DFT results

crystal  symmetry  system  functional  average volume per atom [Å^3/atom]  experiment
HfTi3Si8  Amm2  -  DFT-PBEsol  15  -
PbGeCO6  P2, #3  -  SevenNet-0+D3(BJ) (machine-learned potential)  14  -
Sr2HfSnO6  P4/mmm  at 6 GPa  DFT-PBE  14  -
TaC  P63/mmc  -  DFT-r2SCAN  13  TaC (Fm-3m): volume = 11.04 Å³/atom (diffraction)